{"compound": "PoSe₃", "space_group": "Im3̄m", "system": "+0.75% isotropic strain within the (001) plane", "method": "HSE06 hybrid DFT", "density of states within about 0.2 eV of the Fermi energy [states/eV per atom]": 0.562, "average Fermi velocity [10⁵ m/s]": 12.67}
{"compound": "Ta₄AlSn", "space_group": "I422", "method": "r2SCAN+SOC", "density of states within about 0.2 eV of the Fermi energy [states/eV per atom]": 0.635}
{"compound": "HfFe4Pt", "space_group": "F-43m", "system": "spins parallel", "method": "DFT-LDA", "density of states within about 0.2 eV of the Fermi energy [states/eV per atom]": 0.949, "spin polarisation near the Fermi level [%]": -22.83, "max. atomic spin moment m_s [Bohr magnetons]": 1.890}
{"compound": "Ta₂FeIr₂CoAl₂", "space_group": "P4̄m2", "method": "DFT (PBEsol)", "density of states within about 0.2 eV of the Fermi energy [states/eV per atom]": 0.512, "spin polarisation near the Fermi level [%]": 54.00, "max. atomic spin moment m_s [Bohr magnetons]": 1.311}
{"compound": "FeNi₄Cu₂", "space_group": "C2/m", "method": "r2SCAN meta-GGA", "density of states within about 0.2 eV of the Fermi energy [states/eV per atom]": 0.817, "spin polarisation near the Fermi level [%]": -62.32, "polycrystalline shear modulus in the Voigt-Reuss-Hill approximation [GPa]": 76.90, "Young's modulus (Voigt–Reuss–Hill average) [GPa]": 203.8, "max. atomic spin moment m_s [Bohr magnetons]": 3.075, "Poisson's ratio (Hill)": 0.325}
{"compound": "Mn3Cu2Cd3", "space_group": "Immm", "method": "DFT-LDA", "density of states within about 0.2 eV of the Fermi energy [states/eV per atom]": 0.782, "spin polarisation near the Fermi level [%]": -53.84, "max. atomic spin moment m_s [Bohr magnetons]": 3.656}
{"compound": "V2Co", "space_group": "P-3m1", "method": "PBEsol+SOC", "density of states within about 0.2 eV of the Fermi energy [states/eV per atom]": 1.133, "max. atomic spin moment m_s [Bohr magnetons]": 0.785, "magnitude of the largest atomic orbital magnetic moment [Bohr magnetons]": 0.029}
{"compound": "TiCo", "space_group": "P4/mmm", "system": "constrained to the TiIr lattice", "method": "PBEsol+SOC", "density of states within about 0.2 eV of the Fermi energy [states/eV per atom]": 1.396, "max. atomic spin moment m_s [Bohr magnetons]": 0.002}
{"compound": "TaMoN", "space_group": "P4/nmm", "system": "1.5 GPa", "method": "r2SCAN meta-GGA", "density of states within about 0.2 eV of the Fermi energy [states/eV per atom]": 0.256}
{"compound": "Mn2Rh3Sb", "space_group": "P-3m1", "system": "+1.5% biaxial strain in the (0001) plane", "method": "DFT (PBEsol)", "density of states within about 0.2 eV of the Fermi energy [states/eV per atom]": 0.600, "spin polarisation near the Fermi level [%]": -5.91, "max. atomic spin moment m_s [Bohr magnetons]": 3.784, "magnetocrystalline anisotropy energy E_MCA (positive favors an easy axis) [meV/atom]": -0.024, "MAE per unit volume (positive for easy-axis anisotropy) [MJ/m³]": -0.257, "μ_orb of the most magnetic element [Bohr magnetons]": 0.020}
{"compound": "Au₄CuBi₄", "space_group": "I4̄2m", "method": "r2SCAN meta-GGA", "density of states within about 0.2 eV of the Fermi energy [states/eV per atom]": 0.462}
{"compound": "CuSi", "space_group": "P6₃/mmc", "method": "r2SCAN meta-GGA", "remark": "doubtful", "density of states within about 0.2 eV of the Fermi energy [states/eV per atom]": 0.361}
{"compound": "GdPd₂Si₂", "space_group": "I4/mmm", "system": "ε_[001] = -1.5%, uniaxial", "method": "r2SCAN meta-GGA", "density of states within about 0.2 eV of the Fermi energy [states/eV per atom]": 0.450, "spin polarisation near the Fermi level [%]": -10.05, "max. atomic spin moment m_s [Bohr magnetons]": 6.821, "ΔE vs. the undeformed cell [meV/atom]": 1.507, "σ (uniaxial, tension positive) [GPa]": -1.789}
{"compound": "Ta₅W₄Mo", "space_group": "P4/mmm", "system": "ε_[110] = +1.5%, uniaxial", "method": "r2SCAN meta-GGA", "density of states within about 0.2 eV of the Fermi energy [states/eV per atom]": 0.683, "ΔE vs. the undeformed cell [meV/atom]": 2.402, "σ (uniaxial, tension positive) [GPa]": 2.932}
{"compound": "Ge₇C", "space_group": "Pmm2", "method": "MS2", "density of states within about 0.2 eV of the Fermi energy [states/eV per atom]": 0.052}
{"compound": "Ti₄Mn₃Fe", "space_group": "P4/mmm", "method": "DFT (PBEsol)", "density of states within about 0.2 eV of the Fermi energy [states/eV per atom]": 0.903}
{"compound": "Ca₂FeMoO₆", "space_group": "Fm3̄m", "method": "r2SCAN+SOC", "density of states within about 0.2 eV of the Fermi energy [states/eV per atom]": 0.162, "max. atomic spin moment m_s [Bohr magnetons]": 3.930, "magnitude of the largest atomic orbital magnetic moment [Bohr magnetons]": 0.031, "experiment": "Ca2FeMoO6 (P21/c): ordered moment = 4 μB (for Fe, neutron diffraction)"}
{"compound": "Fe2Co3PtNi2", "space_group": "Cmmm", "method": "MS0", "density of states within about 0.2 eV of the Fermi energy [states/eV per atom]": 0.427, "spin polarisation near the Fermi level [%]": -31.72, "max. atomic spin moment m_s [Bohr magnetons]": 2.988}
{"compound": "PtCd₄", "space_group": "Ccce", "system": "constrained to the PtSn₄ lattice", "method": "DFT (PBEsol)", "density of states within about 0.2 eV of the Fermi energy [states/eV per atom]": 0.399}
{"compound": "TaGeSe₂", "space_group": "P6₃/mmc", "method": "r2SCAN+SOC", "density of states within about 0.2 eV of the Fermi energy [states/eV per atom]": 0.384}
{"compound": "Ba₃C", "space_group": "Cmme", "method": "DFT (PBEsol)", "density of states within about 0.2 eV of the Fermi energy [states/eV per atom]": 1.245}
{"compound": "NiAl₂S₄", "space_group": "C2/m", "system": "constrained to the NiCr₂S₄ lattice", "method": "r2SCAN meta-GGA", "density of states within about 0.2 eV of the Fermi energy [states/eV per atom]": 0.415}
{"compound": "Na₂LiNiH₆", "space_group": "Fm3̄m", "system": "9 GPa", "method": "v2-sregTM", "density of states within about 0.2 eV of the Fermi energy [states/eV per atom]": 0.262}
{"compound": "TiSnTeS₃", "system": "isolated sheet", "method": "rev-vdW-DF2", "density of states within about 0.2 eV of the Fermi energy [states/eV per atom]": 0.209}
{"compound": "Cu₄Al₃", "space_group": "Immm", "method": "HSE06 hybrid DFT", "remark": "doubtful: it relaxed to a cell whose proportions differ from the given one's by over 8%", "density of states within about 0.2 eV of the Fermi energy [states/eV per atom]": 0.129}
{"compound": "body-centered cubic Ag", "system": "+3.6% uniaxial deformation along [001], cell otherwise fixed", "method": "SCC-DFTB (tight binding)", "density of states within about 0.2 eV of the Fermi energy [states/eV per atom]": 0.355, "average Fermi velocity [10⁵ m/s]": 11.42, "ΔE vs. the undeformed cell [meV/atom]": 6.415, "σ (uniaxial, tension positive) [GPa]": 3.302}
{"compound": "Au₆PbBi", "space_group": "Pmm2", "method": "MS0", "density of states within about 0.2 eV of the Fermi energy [states/eV per atom]": 0.305}
{"compound": "Al3AsSeS2", "space_group": "Cm", "method": "r2SCAN meta-GGA", "density of states within about 0.2 eV of the Fermi energy [states/eV per atom]": 0.384}
{"compound": "Sr₂ZrPt₃Sb₄", "space_group": "P4̄m2", "system": "+2.4% biaxial strain parallel to (001), zero out-of-plane strain", "method": "r2SCAN meta-GGA", "density of states within about 0.2 eV of the Fermi energy [states/eV per atom]": 0.425, "⟨σ_∥⟩ (tension positive) [GPa]": 3.994}
{"compound": "AlGa₄Sb₃As₂", "space_group": "R3m", "method": "r2SCAN-L", "density of states within about 0.2 eV of the Fermi energy [states/eV per atom]": 0.029}
{"compound": "VPt4Si5", "space_group": "P3m1", "system": "+1.6% biaxial strain in the (0001) plane", "method": "r2SCAN+SOC", "density of states within about 0.2 eV of the Fermi energy [states/eV per atom]": 0.338, "ΔE vs. the undeformed cell [meV/atom]": 7.927, "⟨σ_∥⟩ (tension positive) [GPa]": 4.907}
{"compound": "Ge6Si3C", "space_group": "R3m", "method": "DFT-LDA", "density of states within about 0.2 eV of the Fermi energy [states/eV per atom]": 0.058}